GaZn9Mg2Se12 (Pm) was studied in HSEsol, where its cell volume per atom equals 23.2 Å³/atom. Within the study of adsorption in HSE06 (starting from r2SCAN's structures), a ZrThO4(010) slab (P2/c) is found to have a F adsorption energy (HSE06) of 1.42 eV. La8Sc8SbAsSe20Br2 (P1) was studied in r2SCAN, where its compression modulus equals 62 GPa. ScCuBa2O3Te (P4/nmm) was studied in HSE06, where its computed bandgap energy equals 2.13 eV. Within r2SCAN+rVV10, a Sn2In3ScHg2S12(112) slab (Imm2) is found to have a γ_surf of 0.46 J m-2. Within r2SCAN, SrGeO3 (P-1) is found to have a compression modulus of 72 GPa. In the lab, SrGeO3 (Pm-3m) shows a bulk modulus of 194 GPa (powder X-ray diffraction in a diamond anvil cell). Cu3TaPo3Se (Pma2) was studied in r2SCAN, where its computed bandgap energy equals 1.05 eV. Within r2SCAN, a W3Sr5O14(010) slab (Aea2) is found to have a γ_surf of 0.80 J m-2. ordered Cd0.75Zn0.25O (R32) was studied in r2SCAN+rVV10, where its cell volume per atom equals 18.2 Å³/atom. Within r2SCAN+U, Ni2Mg5O8 (Immm) is found to have a theoretical density of 4.23 g/cm^3 and a decomposition energy (negative if stable) of 3 meV atom⁻¹. The (110) surface of BaZn2Al2N4 (P4/m) was studied in r2SCAN, where its E_vac − E_VBM equals 1.86 eV. Interstitial H in Zn2HgTe3 (Cc) was studied in r2SCAN+rVV10, against HSE06's band edges, where its donor level below the CBM equals 0.48 eV, its energy of the defect's acceptor level (E_VBM = 0) equals 0.96 eV, its depth ΔE of the deepest defect level from the closer of E_c and E_v equals 0.48 eV and its ΔE_form(H_i, q = +1) at the VBM equals 1.13 eV. Within HSE06 (with r2SCAN's spin-orbit coupling added), BiTeSe (C2/m) (gap: HSE06, wavelength: 589, thickness: 500) is found to have a computed E_g^SOC of 0.53 eV and a computed difference between the minimum direct and fundamental band gaps including spin–orbit coupling of 0.02 eV. Lu2O2Te (Pmmn) was studied in PBEsol, where its formation energy equals -2.89 eV per atom. Within r2SCAN, a RuCo2SmB2(131) slab (Cmmm) is found to have a workfunction of 3.74 eV. Within r2SCAN, TcAlSi23O47 (P1) (remark: the magnetic order is undecided) is found to have a site magnetic moment (max.) of 2.69 μ_B, a saturation magnetic polarisation J_s of 0.05 T and a lowest energy among non-FM spin configurations, referenced to FM of 0.0 meV per magnetic atom. Bi6Sr4O19 (I23) was studied in r2SCAN, where its cell volume per atom equals 15.8 Å³/atom. a Re5W3Zr4(013) slab (Amm2) was studied in r2SCAN, where its γ_surf equals 3.04 J m-2. CsKMg2F6 (Cmcm) was studied in HSE06, where its computed bandgap energy equals 8.54 eV. Within RPBE, the (10-110) surface of LiCr4N5 (R-3m) is found to have a DFT (RPBE) adsorption energy for H* of -0.37 eV, a DFT (RPBE) adsorption energy for Cl* of -0.78 eV and a RPBE adsorption energy difference E_ads(H) − E_ads(Cl) of 0.42 eV. Within HSE06 with spin-orbit coupling where it matters, averaged at 300 K, over all directions, Mg2ZnTe3 (Imm2) is found to have an avg. m_h* at the HSE06 level of 0.72 m₀. InPb5Cs6Br18 (P21) was studied in r2SCAN+rVV10, where its modulus of rigidity equals 7 GPa and its elastic modulus equals 19 GPa. GaAl7N8 (Cm) was studied in r2SCAN, where its modulus of rigidity equals 130 GPa and its elastic modulus equals 323 GPa. Ca3Si2O7 (Ima2) was studied in r2SCAN, where its theoretical density equals 3.00 g/cm^3, its decomposition energy (negative if stable) equals 1 meV atom⁻¹ and its cohesive energy E_c equals 6.26 eV per atom. Experimentally, it has a density of 2.992 g/cm³ (kilchoanite).